Calculated properties

When AsPO2F6 in P-1 is calculated with HSE06+D3(BJ), the computed min. direct gap is 7.371 eV, the G<sub>Hill</sub> is 5.65 GPa, the Hill-averaged Young's modulus is 14.44 GPa and the Hill-averaged Poisson ratio is 0.277.

We ran HSE on LuBr<sub>2</sub>Cl in P1 and found that its computed min. direct gap is 5.619 eV.

We ran PBE0-1/3 on KAlS<sub>3</sub> in Cmc2<sub>1</sub> and found that its computed min. direct gap is 2.088 eV.

When BaSrAg<sub>2</sub>As<sub>2</sub> in P-3m1 (fixed BaSrAg<sub>2</sub>P<sub>2</sub> cell) is calculated with r²SCAN, the computed min. direct gap is 0.450 eV.

We ran r2SCAN+rVV10 on HgIn<sub>2</sub>Se<sub>2</sub>Te<sub>2</sub> in C2 and found that its computed min. direct gap is 0.814 eV.

We ran AM05 on K<sub>2</sub>CaCdBiSb in I2<sub>1</sub>2<sub>1</sub>2<sub>1</sub> and found that its computed min. direct gap is 0.519 eV.

We ran GW (G0W0@HSE06) on WMoO<sub>4</sub> in R3m and found that its computed min. direct gap is 2.344 eV.

When AlBN<sub>2</sub> in Pmn2<sub>1</sub> (at a pressure of 8 GPa) is calculated with DD-RSH-CAM, the computed min. direct gap is 6.937 eV.

We ran r2SCAN+D3(BJ) on H<sub>4</sub>SnN<sub>2</sub>F<sub>2</sub> in C2/m and found that its computed min. direct gap is 3.876 eV.

We ran SG4 on cadmium sulphide in R3m and found that its computed min. direct gap is 1.147 eV. Experiment gives CdS (hexagonal, P63mc) a band gap of 2.53 eV.

We ran HSE on Cd<sub>3</sub>ZnO<sub>4</sub> in R3m and found that its computed min. direct gap is 1.125 eV. Measurements on Cd3ZnO4 (alloy, Fm-3m) find an optical gap of 2.8 eV.

We ran HSE on Sr<sub>3</sub>BSbO<sub>3</sub> in P6<sub>3</sub>/mmc and found that its computed min. direct gap is 3.020 eV.